| Formula | Space group | System | Functional | Remark | Result | experiment |
|---|---|---|---|---|---|---|
| CsLi2Sb | Fm-3m | - | SevenNet-l3i5 (machine-learned potential) | - | formation energy -0.34 eV per atom | - |
| Zn3PI3 | Pm | -3.6% uniaxial strain along [100] | DFT-LDA | - | energy relative to the unstrained cell 8.191 meV/atom; uniaxial stress, positive in tension -2.626 GPa | - |
| 2H-CuAlO₂ | No. 194 | (101̄0)-plane biaxial strain: -0.8% | HSEsol | - | theoretical band gap 3.69 eV | - |
| BaMoO₄ | No. 63 | - | GGA-PBEsol | doubtful | density 4.414 g/cm³ | BaMoO4 (scheelite, I41/a): density = 4.975 g/cm³ |
| SrPtGe3 | I4mm | +3.6% uniaxial strain along [001], other dimensions held | WC | - | density of states within about 0.2 eV of the Fermi level 0.335 states/eV per atom; energy relative to the unstrained cell 10.35 meV/atom; uniaxial stress, positive in tension 4.480 GPa | - |
| LiTlS | No. 156 | [0001], [11̄00] shear strain component = +2.25% | GGA-PBEsol | without LO-TO splitting | highest zone-center phonon frequency 374 cm⁻¹ | - |
| FeCd2Ag | P4/mmm | +2% biaxial strain in the (001) plane | HSE | doubtful | volume 18.4 Å³ per atom | - |
| ScNb2Ru3 | P4/mmm | - | GGA-PBEsol | - | density 9.470 g/cm³; mean distance to the nearest neighbour 2.705 Å; lattice constant a 3.145 Å; lattice constant c 9.464 Å; mean distance from the Sc site to its 14 nearest neighbours 2.932 Å | - |
| Pb₂ClF₅ | No. 107 | - | SCAN0 | - | theoretical smallest direct gap 5.117 eV | - |
| Zr₂N | No. 141 | - | DFT-LDA | - | volume 15.7 Å³ per atom | - |
| FeS | No. 129 | - | r2SCAN+D3(BJ) | - | lattice constant a 3.553 Å; lattice constant c 4.980 Å; density 4.644 g/cm³; mean distance to the nearest neighbour 2.144 Å; shortest distance from Fe to its first shell of neighbours 2.144 Å; longest distance from Fe to its first shell of neighbours 2.144 Å | a = 3.675, c = 5.03 Å (mackinawite), density = 4.3 g/cm³ (mackinawite, natural mineral, minor Ni, calculated from X-ray cell) |
| Ti₃Pt₄ | No. 139 | - | HSE | without LO-TO splitting | highest zone-center phonon frequency 283 cm⁻¹ | - |
| Zr₃SeTe₅ | No. 156 | (0001) biaxial strain, ε∥ = +1.6%, ε⊥ = 0 | rVV10 | - | lowest optical phonon at the zone centre (negative if imaginary) 19.03 cm⁻¹ | - |
| Ge₂In₂STe₄ | No. 164 | lattice fixed to that of Sn₂In₂STe₄ | r2SCAN+rVV10 | - | lowest optical phonon at the zone centre (negative if imaginary) -146.1 cm⁻¹ | - |
| Fr₄ZnAs₂ | No. 166 | lattice fixed to that of Fr₄ZnP₂ | HSE | without LO-TO splitting | highest zone-center phonon frequency 327 cm⁻¹ | - |
| Ti₃W₅ | No. 229 | - | GGA-PBEsol | - | Poisson's ratio (Hill average) 0.372; longitudinal speed of sound in a polycrystal 4.758 km/s; transverse speed of sound in a polycrystal 2.148 km/s; elastic Debye temperature 289.1 K | - |
| Ba₂Bi₃ | No. 71 | - | HSE | - | theoretical band gap 0.00 eV | band gap = 0 eV (a metal, no gap) |
| Na4AuI2Cl | P2/m | - | PBEsol+D3 | - | theoretical band gap 2.09 eV | - |
| LaRu2GeP | I4mm | +1% biaxial strain in the (001) plane | HSE | - | density of states within about 0.2 eV of the Fermi level 0.323 states/eV per atom; energy relative to the unstrained cell 3.496 meV/atom; mean in-plane stress, positive in tension 3.237 GPa | - |
| CsRbGeBr₄ | No. 107 | - | PET-MAD-S 1.6 (machine-learned potential) | - | volume 37.9 Å³ per atom | - |
| K2ZrClI3Br2 | Cm | - | PBE0 | - | shear modulus (Hill average) 3.11 GPa; Young's modulus (Hill average) 7.99 GPa; Poisson's ratio (Hill average) 0.285; longitudinal speed of sound in a polycrystal 1.737 km/s; transverse speed of sound in a polycrystal 0.953 km/s; elastic Debye temperature 92.36 K | - |
| In₅NAs₃Sb | No. 160 | under 0.5 GPa | r²SCAN | - | change in volume -0.839 % | - |
| Pt₃STe₅ | No. 146 | - | r2SCAN+D3(BJ) | - | density of states within about 0.4 eV of the Fermi level 0.345 states/eV per atom; highest zone-centre vibration of the computed cell 253.8 cm⁻¹ | - |
| RuTaO4 | I41md | - | r²SCAN | - | density 8.540 g/cm³; mean distance to the nearest neighbour 1.968 Å; lattice constant a 6.761 Å; lattice constant c 5.887 Å; mean distance from the Ru site to its 6 nearest neighbours 2.030 Å | - |